Computed values

Within DFT (r2SCAN), Cu9SbAs2S12 (I-42m, tetragonal) is found to have a computed energy gap of 0.00 eV. Within LDA against the same mixture relaxed again, Ti5Ge4 (Pnma) (compare: mixture) is found to have a LDA energy relative to the mixture of competing phases of -19 meV per atom. Ti2SiAs3 (P-4m2) was studied in DFT (r2SCAN), where its E_form equals -0.67 eV per atom. SrCa(O2)2 (C2/m, monoclinic) was studied in DFT (r2SCAN), where its density equals 4.09 g cm⁻³, its ΔE vs. competing phases equals 48 meV per atom and its atomization energy per atom equals 4.60 eV per atom. Within DFT (r2SCAN), TiNb2C2(10-1) (C2/c, monoclinic) is found to have a r²SCAN adsorption energy of O of -3.174 eV. Within r2SCAN+rVV10, Co2Nb4S13 (C2/m) is found to have a mean atomic volume of 19.0 Å^3/atom. Lu3Cu3Ga8(011) (Immm, orthorhombic) was studied in DFT (r2SCAN), where its E_surf equals 1.17 J/m2. Measurements on ZrTe2 (P-3m1) find a formation enthalpy of -294.1 kJ/mol (powder, 298.15 K, fluorine combustion calorimetry). ZrTe2 (P-3m1) was studied in vdW-DF3-opt2, where its E_form equals -0.89 eV per atom. Cu3NbTe4 (I-42m, tetragonal) was studied in DFT (r2SCAN), where its magnetic moment per atom equals 0.00 μ_B/atom. Pb on Tm's site in Tm2S3 (P21/m) was studied in r2SCAN, against HSE06's band edges (remark: 4f levels left out), where its acceptor level position above Ev equals 0.75 eV and its ionization energy of the deepest defect level, measured from the nearer band edge equals 0.75 eV. Within DFT (r2SCAN), CaZn7O8 (P3m1, trigonal) is found to have a bulk modulus B of 136 GPa. Within DFT (LDA), Nb3N(210) (Pnma, orthorhombic) is found to have an E_surf of 2.67 J/m2. Within r2SCAN+U, CaCu3V4O12 (R-3, rhombohedral) is found to have a density of 5.37 g cm⁻³, a ΔE vs. competing phases of 17 meV per atom and a total DOS at the Fermi energy of 0.06 per eV per atom. Sc3InS6 (I41/amd) was studied in hybrid DFT (HSE06), where its computed SOC-corrected band gap equals 1.81 eV. Within r2SCAN+rVV10, Y3ThSb4 (Cmmm, orthorhombic) is found to have a mean atomic volume of 30.2 Å^3/atom. Li7Hg2 (P-3m1, trigonal) was studied in RPBE, where its H adsorption energy (RPBE) equals -0.56 eV, its RPBE Ead(OH) equals -2.02 eV and its RPBE adsorption energy of H relative to that of OH equals 1.46 eV. LuBiO4(211) (P4/nbm, tetragonal) was studied in DFT (r2SCAN), where its E_surf equals 1.17 J/m2. Mo3Se4(10-11) (R-3, rhombohedral) (slab: large) was studied in DFT (r2SCAN), where its r²SCAN adsorption energy of H equals 0.10 eV, its r²SCAN adsorption energy of S equals 0.02 eV and its r2SCAN adsorption energy of H relative to that of S equals 0.08 eV. Within r2SCAN+rVV10, antiperovskite Y3TlC (Pm-3m, cubic) is found to have a density of 6.85 g cm⁻³, a ΔE vs. competing phases of -169 meV per atom, an atomization energy per atom of 5.28 eV per atom and a total DOS at the Fermi energy of 0.05 per eV per atom. Within DFT (r2SCAN), Y2Rh2Al (Immm, orthorhombic) is found to have a mean atomic volume of 20.1 Å^3/atom. indium tellurate (P42/mnm, tetragonal) was studied in hybrid DFT (HSE06), where its computed energy gap equals 2.45 eV. Within r2SCAN+rVV10, ThNi3B (Imma, orthorhombic) is found to have a density of 10.08 g cm⁻³, a ΔE vs. competing phases of -9 meV per atom, an atomization energy per atom of 5.97 eV per atom and a total DOS at the Fermi energy of 0.51 per eV per atom. In experiments on MgSn(BO3)2 (R-3), the volume is 9.55 Å³/atom (diffraction). dolomite-type MgSn(BO3)2 was studied in r2SCAN+U, where its mean atomic volume equals 9.6 Å^3/atom. Within DFT (r2SCAN), Ti3VC2Sb2(0001) (P3m1, trigonal) (remark: on the first side of (0001), N next to Ti, H to Sb and Ti) is found to have a r2SCAN E_act for NH3_ads dissociation of 1.23 eV, an EFS(NH3 dissociation, adjacent fragments, r²SCAN) of -0.98 eV and a DFT-r2SCAN transition-state energy for bond cleavage in NH3 of -0.299 eV.